With r2SCAN, we obtain for Sc<sub>3</sub>RuSi<sub>3</sub> (Pnma) a density of 4.44 g/cm³, an energy above competing phases of -6 meV/atom, a cohesive energy of 5.55 eV/atom and a states at Fermi level of 0.44 per eV per atom.

With r2SCAN+rVV10, we obtain for LuMnSi (Pnma) a volume of 17.8 Å³ per atom. As measured, it has a volume of 17.65 Å³/atom (diffraction).

With r2SCAN+rVV10, we obtain for the (221) face of Ba<sub>3</sub>Sc(CO<sub>3</sub>)F<sub>7</sub> (Cmcm) a surface energy of 0.58 J/m².

Calculations on Ga<sub>2</sub>Si<sub>2</sub>O<sub>7</sub> (C2/c) with r2SCAN+rVV10 yield a change of the mean refractive index with pressure of 1.92 10⁻³ per GPa, a largest stress-optic coefficient of 4.33 per TPa, a largest acousto-optic figure of merit for longitudinal sound of 1.29 10⁻¹⁵ s³/kg and a largest Brillouin figure n⁷p²/ρv of 33.0 10⁻⁹ m² s/kg.

With r2SCAN, we obtain for TcNi<sub>6</sub>Ga (P4/mmm) a shear modulus of 97 GPa and a Young's modulus of 255 GPa.

Calculations on α-Zn<sub>3</sub>V<sub>2</sub>O<sub>8</sub> with r2SCAN+rVV10 yield a formation energy of -2.20 eV per atom.

With r2SCAN, we obtain for BaSe<sub>2</sub>S (P-42<sub>1</sub>m) a shear modulus of 19 GPa and a Young's modulus of 48 GPa.

Calculations on Ti<sub>3</sub>RhC<sub>2</sub> (P6<sub>3</sub>/mmc) with r2SCAN with the coupling to phonons yield a Sommerfeld coefficient γ in r2SCAN, with any correction for spin-orbit coupling of 5.61 mJ/(mol K²).

With phonons alone in r2SCAN, at 300 K, we obtain for Sr<sub>3</sub>In<sub>11</sub> (Immm) a mean free path of electrons at 300 K in r2SCAN of 6.2 nm.

With an optimally tuned hybrid, we obtain for MgAlBO<sub>4</sub> (Pnma) a computed band gap of 10.23 eV.

With r2SCAN, we obtain for the (201) face of BiRhTe (P2<sub>1</sub>3) a surface energy of 0.94 J/m².

Calculations on monoclinic Ag₂HgSnTe₃S (Cm) with r2SCAN+rVV10 yield a lattice thermal conductivity in its best direction at 300 K by the Boltzmann equation in r2SCAN of 0.41 W/(m K).

With DD-r2SCANH with spin-orbit coupling, we obtain for ordered Hf<sub>0.5</sub>Zr<sub>0.5</sub>O<sub>2</sub> (P2<sub>1</sub>/c) an excess of the least direct gap over the band gap by DD-r2SCANH of 0.00 eV.

Calculations on Li<sub>6</sub>In<sub>3</sub>Sn (P2<sub>1</sub>/m) with r2SCAN yield a density of 4.36 g/cm³, an energy above competing phases of 40 meV/atom, a cohesive energy of 2.35 eV/atom and a states at Fermi level of 0.30 per eV per atom.

With r2SCAN+rVV10, we obtain for Cu<sub>2</sub>ZnSiSe<sub>2</sub>S<sub>2</sub> (C2) a shear modulus of 34 GPa and a Young's modulus of 91 GPa.

With Boltzmann equation in r2SCAN, we obtain for Hg<sub>2</sub>BeTe<sub>3</sub> (Cc) (temperature: 300) a mean lattice thermal conductivity at 300 K by the Boltzmann equation in r2SCAN of 0.78 W/(m K), a lattice thermal conductivity in r2SCAN at 300 K in the worst direction of 0.70 W/(m K), a ratio of the best direction's lattice thermal conductivity to the worst's at 300 K by the Boltzmann equation in r2SCAN of 1.26, a mean width of the phonons, as a share of their frequency, at 300 K by the Boltzmann equation in r2SCAN of 4.80 % and a share of the lattice thermal conductivity that is tunnelling between modes at 300 K by the Boltzmann equation in r2SCAN of 11.96 %.

Calculations on ordered Mg<sub>0.5</sub>Zn<sub>0.5</sub>Ni<sub>3</sub>N (Fm-3m) with anisotropic Eliashberg theory in r2SCAN yield a superconducting temperature by anisotropic Eliashberg theory in r2SCAN, with any correction for spin-orbit coupling of 11.9 K.

Calculations on Ga7BN8 (Cm) with r2SCAN yield a volume of 10.6 Å³ per atom.

Calculations on ordered ZnTe<sub>0.75</sub>S<sub>0.25</sub> (Pmn2<sub>1</sub>) with HSEsol yield a volume of 25.6 Å³ per atom.

Calculations on the (110) face of LiSiB (F-43m) with r2SCAN+rVV10 yield a work function of 3.63 eV.

With r2SCAN, we obtain for the (010) face of YCrB<sub>4</sub> (Pbam) a surface energy of 3.00 J/m².

Calculations on Li<sub>7</sub>Cu<sub>2</sub>N<sub>3</sub> (R-3m) with r2SCAN+rVV10 yield a bulk modulus of 73 GPa.

Calculations on Pd5Se (C2/m) with r2SCAN yield a density of 11.00 g/cm³, an energy above competing phases of 48 meV/atom, a cohesive energy of 3.93 eV/atom and a states at Fermi level of 0.80 per eV per atom.

With vdW-DF3-opt2, we obtain for Sc<sub>3</sub>Te<sub>4</sub> (R3m) a volume of 28.1 Å³ per atom.

With r2SCAN, we obtain for CaEuTbNbO<sub>6</sub> (P-1) a formation energy of -3.37 eV per atom.

With r2SCAN, we obtain for LiSc<sub>3</sub>Rh<sub>4</sub> (R-3m) a density of 7.38 g/cm³, an energy above competing phases of -3 meV/atom, a cohesive energy of 5.30 eV/atom and a states at Fermi level of 0.38 per eV per atom.

Calculations on ZrNb<sub>3</sub>Al<sub>2</sub>C<sub>2</sub> (P3m1) with r2SCAN yield a bulk modulus of 171 GPa.

Calculations on Nd3CuSi3 (Imm2) with PBEsol yield a density of 6.32 g/cm³, an energy above competing phases of 24 meV/atom and a states at Fermi level of 0.96 per eV per atom.

With r2SCAN+rVV10, we obtain for the (114) surface of Nb6MoRu (I4/mmm) a surface energy of 2.83 J/m².

Calculations on Mg<sub>2</sub>CdTe<sub>3</sub> (Imm2) (temperature: 300) with derived from AMSET without the carriers' screening of phonons (r2SCAN's bands fitted to HSE06's, with spin-orbit coupling), and from the phonons' Boltzmann equation (r2SCAN+rVV10) yield a peak figure of merit with electrons at 600 K for the lattice scaled from 300 K of 0.089.

Calculations on CaCu<sub>3</sub>O<sub>4</sub> (Pm-3n) with r2SCAN+U yield a magnetic moment of 0.00 μB per atom.

With r2SCAN+rVV10, we obtain for the (20-1) face of Pb<sub>3</sub>Tb<sub>14</sub>Se<sub>24</sub> (C2) a surface energy of 0.66 J/m².